Calculated properties

EuTiO₃(OH) in C2/m was studied in the Hubbard-I limit (on PBEsol, with multiplets scaled to measurement), where its rare-earth valence (Hubbard-I) equals 3 and its valence-band-to-4f charge-transfer energy equals 3.47 eV.

Within the Hubbard-I limit (on PBEsol, with multiplets scaled to measurement), Eu3BiO6 in R3 is found to have a rare-earth valence (Hubbard-I) of 3 and a valence-band-to-4f charge-transfer energy of 2.9 eV.

EuMoO₃N in Cc was studied in the Hubbard-I limit (on PBEsol, with multiplets scaled to measurement), where its rare-earth valence (Hubbard-I) equals 3 and its valence-band-to-4f charge-transfer energy equals 2.6 eV.

RbEuAs₂O₇ in R3m was studied in the Hubbard-I limit (on PBEsol, with multiplets scaled to measurement), where its rare-earth valence (Hubbard-I) equals 3 and its valence-band-to-4f charge-transfer energy equals 3.59 eV.